Simulation summary

Q: What does HSE06 give for NbSe2S2 (space group C2/m)?
A: The computed least direct gap is 1.70 eV.

Task: estimate the HSE06 result for RaBaCuScO3Te (space group P4/nmm).
Answer: computed least direct gap 2.14 eV and computed band gap with spin-orbit coupling 1.91 eV

Task: estimate the HSE06 result for CuBe2GaTe4 (space group I-4).
Answer: computed least direct gap 1.82 eV, computed band gap with spin-orbit coupling 1.36 eV, density 5.54 g/cm³ and energy above competing phases 14 meV/atom

Task: estimate the HSE06 result for In6AlAs7 (space group Cm).
Answer: computed least direct gap 0.71 eV and computed band gap with spin-orbit coupling 0.60 eV

Task: estimate the HSE06 result for Sr3AlO4F (space group I4/mcm).
Answer: computed least direct gap 6.41 eV

Q: What does HSE06 give for scheelite-type ScVO4 (space group I41/a)?
A: The computed least direct gap is 4.12 eV, the density is 4.26 g/cm³ and the energy above competing phases is 47 meV/atom.
When ScVO4 (I41/amd) is measured, the optical gap is 3.49 eV (77 K, lowest band of the luminescence excitation spectrum) and the density is 3600 kg/m³.

Task: estimate the HSE06 result for Si₄TeSe₇ (space group P2).
Answer: computed least direct gap 2.95 eV and computed band gap with spin-orbit coupling 2.84 eV

Task: estimate the r2SCAN result for Cu₂Se (space group Pnma) (spin-restricted).
Answer: computed least direct gap 0.18 eV
Experimentally, Cu2Se (fluorite, Fm-3m) has a band gap of 1.2 eV (300 K, direct, uncertain).